Simulation summary

With PBE0, we obtain for wolframite-type magnesium molybdate a theoretical VBM–CBM gap of 4.85 eV. When MgMoO4 (C2/m) is measured, the optical gap is 4.97 eV (the energy at which the edge's Urbach tails converge, from 100 to 500 K, by optical absorption, on a single crystal).
With rVV10, we obtain for perovskite potassium nickel trifluoride a cell volume per atom of 13.2 Å³/atom.
Calculations on B4C (Cm) (on the r2SCAN structure) with QSGW with the vertex yield a theoretical VBM–CBM gap of 4.16 eV. As measured, B4C (icosahedral, R-3m) has a band gap of 2.0 eV.
Calculations on fluorite cadmium(II) fluoride (No. 225) with DFT-r2SCAN (remark: of the electrons alone, at long wavelengths) yield an optical refractive index of 1.63 and a double refraction of 0.000. When it is measured, the refractive index is 1.53 (at 5500 nm).
With revPBE+D3, we obtain for Ba2CuTeO6 (No. 12) (remark: the highest polar mode's) a transverse optical phonon frequency at the Γ point of 642 1/cm.
With G0W0@r2SCAN, we obtain for vacancy-ordered double perovskite cesium hexaiodotellurate (on the r2SCAN+rVV10 structure) a theoretical minimum direct band gap of 2.74 eV.
Calculations on orthorhombic cesium lead tribromide (on the r2SCAN+rVV10 structure) with DFT-r2SCAN (remark: of the electrons alone, at long wavelengths) yield an optical refractive index of 2.02 and a double refraction of 0.0626.
Calculations on hcp technetium with optB88-vdW yield a lattice constant a of 2.756 Å and a c of 4.401 Å. Experiment gives Tc (P63/mmc) a = 2.75, c = 4.4 Å (hcp, 298 K).
Calculations on SrB4O7 (strontium tetraborate) (No. 31) with DFT-PBE yield a formation energy from the elements of -2.60 eV per atom. Experiment gives it a formation enthalpy of -3332.6 kJ/mol (orthorhombic, 298 K).
Calculations on alpha-nickel monosulfide with vdW-DF-cx yield a second-order elastic constant C33 of 232 GPa, a second-order elastic constant C44 of 12.4 GPa and a second-order elastic constant C66 of 22.0 GPa.
Calculations on manganese(II) titanate-I with B3LYP (remark: without LO-TO splitting) yield a top zone-centre optical mode of 684 1/cm. Measurements on it find a highest zone-centre phonon of 684 cm⁻¹ (ilmenite, ceramic, 300 K, Raman spectroscopy).
With r2SCAN0, we obtain for PbB4O7 (Pmn21) a theoretical minimum direct band gap of 7.42 eV.
With rev-vdW-DF2, we obtain for the thallium mercury selenide Tl2Hg3Se4 (No. 15) a theoretical minimum direct band gap of 0.94 eV. In experiments on Tl2Hg3Se4 (C2/c), the optical gap is 1.57 eV (at an unstated temperature).
With r2SCAN+D3, we obtain for Ca4PrO(BO3)3 (praseodymium calcium oxyborate) (No. 8) a lattice constant a of 8.113 Å, a unit-cell edge length b of 15.943 Å, a c of 3.603 Å and a crystallographic angle β of 101.37 deg. In experiments on Ca4PrO(BO3)3 (Cm), a = 8.135, b = 16.067, c = 3.602 Å (295 K, powder XRD, on the paper's own axes).
Calculations on CrB-type ZrPd with DFT-HSE06 yield a formation energy from the elements of -0.76 eV per atom. As measured, ZrPd (Cm) has a formation enthalpy of -122.6 kJ/mol (high-temperature mixing calorimetry at 1400 K).
With SCAN, we obtain for L12 YPd3 (Pm-3m) a net magnetic moment μ of 0.00 μ_B/atom.
Calculations on NiPS3 (nickel thiophosphate) (No. 12) (on the r2SCAN+rVV10 structure) with DFT-HSE06 yield a theoretical VBM–CBM gap of 2.97 eV. Experiment gives it a band gap of 1.6 eV (monoclinic, approximate).
With DFT-HSE06, we obtain for hexagonal La2O3 (P-3m1) a cell volume per atom of 16.3 Å³/atom. Measurements on La2O3 (Ia-3) find a volume of 18.62 Å³/atom (diffraction).
With DFT-PBEsol, we obtain for LiNiPO4 (lithium nickel phosphate) (No. 62) a formation energy from the elements of -1.90 eV per atom.
With LC-ωPBE, we obtain for rock salt calcium selenide (on the r2SCAN+rVV10 structure) a theoretical VBM–CBM gap of 7.60 eV. Measurements on CaSe (Fm-3m) find a band gap of 3.85 eV (NaCl structure, 2 K, indirect, X-Gamma).
With DFT-PBE, we obtain for beta-MnS (F-43m) (remark: without LO-TO splitting) a top zone-centre optical mode of 284 1/cm. In experiments on MnS (rock salt, Fm-3m), the highest zone-centre phonon is 185 cm⁻¹ (infrared reflectance).
With r2SCANh, we obtain for CaV2O6 (C2/m) (on the r2SCAN structure) a theoretical minimum direct band gap of 4.15 eV.
Calculations on CsSbSe2 (No. 14) with revPBE+D3 yield a cell volume per atom of 35.2 Å³/atom. When CsSbSe2 (P21/c) is measured, the volume is 35.65 Å³/atom (diffraction).
With DFT-r2SCAN, we obtain for rock salt europium(II) sulfide a rigidity modulus μ of the isotropic aggregate of 41.4 GPa, a Young's modulus (isotropic average) of 99.6 GPa, a polycrystalline Poisson's ratio ν of 0.202, a second-order elastic constant C11 of 144 GPa, a second-order elastic constant C12 of 11.8 GPa and a second-order elastic constant C13 of 11.8 GPa. As measured, it has a C11 of 131 GPa (cubic, 77 K) and a C12 of 11 GPa (ultrasonic velocity).
With BLYP, we obtain for the barium strontium titanium oxide Ba9SrTi10O30 (No. 75) (remark: it relaxed far from the starting structure) a theoretical VBM–CBM gap of 1.87 eV.
With r2SCAN+D4, we obtain for CaMg2Bi2 intermetallic (No. 164) a formation energy from the elements of -0.72 eV per atom.
With revPBE+D3, we obtain for PbF2 (Fm-3m) a bulk elastic modulus of 64 GPa. In the lab, it shows a bulk modulus of 60.7 GPa (β).
With DFT (LDA), we obtain for face-centered cubic strontium a bulk elastic modulus of 14 GPa. In experiments on it, the bulk modulus is 11.8 GPa.
With RPBE, we obtain for pyrite-type manganese ditelluride (No. 205) a cell volume per atom of 28.2 Å³/atom. Measurements on it find a volume of 27.89 Å³/atom (diffraction).
With revPBE, we obtain for Fe2B2O5 (iron pyroborate) (No. 2) a site-resolved spin magnetic moment of Fe of 3.38 Bohr magnetons.
With optB86b-vdW, we obtain for TlCl (thallium(I) chloride) (No. 221) a cell volume per atom of 27.7 Å³/atom. In the lab, it shows a volume of 29.68 Å³/atom (diffraction).
Calculations on V (Im-3m) with r2SCAN+D3 yield a net magnetic moment μ of 0.00 μ_B/atom.